Simulation summary

Crystal, Space group, System, Functional, Remark, Result, measured
Ti5Ge, Cmmm, lattice fixed to that of Ti5Sn, DFT-r2SCAN, without LO-TO splitting, top zone-centre optical mode 261 cm⁻¹, -
gallium, Cmcm, -, PET-OMAD-S (machine-learned potential), without LO-TO splitting, top zone-centre optical mode 182 cm⁻¹, Ga (Cmce): highest zone-centre phonon = 246 cm⁻¹ (Raman scattering)
magnesium orthotitanate, Pbam, -, SCAN0, -, computed band-gap energy 5.35 eV, -
Mg3IrAu2, P4/mmm, -, MACE-MPA-0 (machine-learned potential), -, lowest optical phonon frequency at Γ (imaginary shown as negative) 56.25 cm⁻¹, -
GaMg2CuS4, I-4, -, PET-OMAD-S (machine-learned potential), -, elastic stiffness c44 35.34 GPa; Poisson's ratio (Voigt–Reuss–Hill average) 0.342; polycrystalline longitudinal sound velocity 5.638 km s⁻¹; polycrystalline shear wave velocity 2.766 km s⁻¹; Debye temperature ΘD from the average sound velocity 339.0 K, -
FeIr5, Cmmm, -1.2% uniaxial strain along [100], DFT (LDA), -, "near-Fermi-level density of states (DOS, window half-width ≈ 0.4 eV) 1.149 states/eV per atom; largest local spin magnetic moment μ_spin 1.296 Bohr magnetons", -
AlInBAs3, Cm, -, r2SCAN+D3(BJ)-ATM, doubtful: it includes the strain energy of another functional's geometry, formation energy from the elements -0.20 eV atom⁻¹, -
D022 VPt3, I4/mmm, +3% biaxial strain in the (100) plane, DFT-HSE06, without LO-TO splitting, top zone-centre optical mode 201 cm⁻¹, -
FrK2I2Br, Cm, -, DFT-r2SCAN, -, mean electronic dielectric constant ε∞ 2.680; mean long-wavelength refractive index 1.637, -
AlZnMg2, P63/mmc, -, DFT-HSE06, doubtful: it includes the strain energy of another functional's geometry, formation energy from the elements 0.04 eV atom⁻¹, -
Mg2AlTaO6, Fm-3m, -, DFT-PBEsol, doubtful, directional harmonic mean hole mass ⟨1/mh*⟩⁻¹ 1.399 mₑ, -
magnesium selenide, Cm, -, PET-MAD-S 1.6 (machine-learned potential), -, V/N 26.4 Å³/atom, -
magnesium orthogermanate, Imma, -, DFT-PBEsol, without LO-TO splitting, top zone-centre optical mode 687 cm⁻¹, "Mg2GeO4 (Fd-3m): highest zone-centre phonon = 777 cm⁻¹ (powder, Raman)"
BaPbSe2, R-3m, -, rMGGAC, -, computed band-gap energy 2.33 eV, -
CdBaF4, Cmc21, -, vdW-DF-C09, -, electron effective mass 0.55 mₑ, -
Zn6S5Se, Pmm2, -, DFT-HSE06, -, formation energy from the elements -0.93 eV atom⁻¹, -